Calculated properties

GGA-PBEsol run on Hf2ZrRh [P4/mmm, tetragonal] finished: calculated bandgap energy = 0.00 eV
HISS run on MnFeB2 [Amm2, orthorhombic], +1.5% biaxial strain in the (001) plane finished: calculated bandgap energy = 0.00 eV
HISS run on In2Ga3Al2Sb7 [R3m, rhombohedral] finished: calculated bandgap energy = 0.69 eV
HISS run on Mg2Sc2MoWO8 [C2/m, monoclinic], at 15 GPa (remark: not the ground state; doubtful) finished: calculated bandgap energy = 2.44 eV
HSE06 run on ordered ZrAs0.5P0.5 [R3m, rhombohedral] finished: calculated bandgap energy = 0.00 eV
r²SCAN run on SnPS3 [R-3, rhombohedral], -3% uniaxial strain along [11-20] (remark: doubtful: the cells may differ in a second way, such as a distortion that only some of them made, so their differences needn't come from the stated change) finished: calculated bandgap energy = 1.49 eV
HSE06 run on Al4GaN5 [Immm], -2.4% biaxial strain in the (001) plane finished: calculated bandgap energy = 4.67 eV
r²SCAN run on CdZn2STe2 [C222] finished: calculated bandgap energy = 0.29 eV
DD-RSH-CAM run on ordered MgSe0.5Te0.5 [R-3m, rhombohedral], +0.5% uniaxial strain along [1-100] finished: calculated bandgap energy = 1.19 eV
PBE0 run on CsK2At3 [P-3m1] finished: calculated bandgap energy = 4.53 eV
HSE06 run on Cu2ZnGeTe3Se [P1, triclinic] finished: calculated bandgap energy = 0.78 eV
HSE06 run on CdZnSnSe4 [I-4] finished: calculated bandgap energy = 1.82 eV
LDA run on LaMnCoGe2 [I-4m2, tetragonal] finished: calculated bandgap energy = 0.00 eV
TPSSh run on KHBr2 [R-3m, rhombohedral] finished: calculated bandgap energy = 5.60 eV
LDA run on SrCaMgGa [F-43m] finished: calculated bandgap energy = 0.00 eV
LDA run on VPt2Al [Fm-3m], on the lattice of VNi2Al finished: calculated bandgap energy = 0.00 eV
HSE06 run on HfW2AlN4 [P3m1] finished: calculated bandgap energy = 0.00 eV
PBEsol+D3(BJ) run on RbGeO6I [P312, trigonal] finished: calculated bandgap energy = 2.76 eV
r²SCAN run on Zn3WN4 [I-42m, tetragonal] finished: calculated bandgap energy = 2.48 eV [experiment: Zn3WN4 (Pmn21): band gap = 4.0 eV (powder, diffuse reflectance)]
GW (G0W0@r²SCAN) run on Cd2GeSiN4 [I-4], on the lattice of Zn2GeSiN4 finished: calculated bandgap energy = 3.41 eV
r²SCAN0 run on Cs2K2GaI5 [C2, monoclinic] finished: calculated bandgap energy = 4.79 eV
HSE06 run on antifluorite lithium telluride, -1% biaxial strain in the (001) plane finished: calculated bandgap energy = 3.12 eV
r²SCAN+D3(BJ) run on CaN2Cl2 [C2/m], +1.6% biaxial strain in the (001) plane finished: calculated bandgap energy = 6.07 eV
HSE06 run on GaBiO4 [Cmmm, orthorhombic], +6.75% shear strain between [100] and [001] finished: calculated bandgap energy = 1.12 eV
revPBE0 run on α-NaFeO2-type SrHfN2 [R-3m] finished: calculated bandgap energy = 1.89 eV
LDA run on ordered TiGe0.5Si1.5 [Pmm2, orthorhombic] finished: calculated bandgap energy = 0.00 eV
PBEsol+D3(BJ) run on GaGe2Sb [I-42d, tetragonal] finished: calculated bandgap energy = 0.00 eV
HSEsol run on Hf2ZrTeS4Se [Cm, monoclinic] finished: calculated bandgap energy = 0.59 eV
HSE06 run on ordered In0.5Ga0.5P [P3m1, trigonal], -2.25% uniaxial strain along [1-100] finished: calculated bandgap energy = 1.45 eV [experiment: In0.5Ga0.5P (phase not stated): band gap = 1.83 eV (p-type layer in tandem cell)]
HSE06 run on MgYPtGe2 [I-4m2, tetragonal] finished: calculated bandgap energy = 0.00 eV
HSE06 run on Cu2ZnZrSe4 [I-4, tetragonal] finished: calculated bandgap energy = 1.86 eV
r²SCAN+rVV10 run on AlB2-type scandium diboride [P6/mmm, hexagonal] finished: calculated bandgap energy = 0.00 eV [experiment: band gap = 0 eV (a metal, no gap)]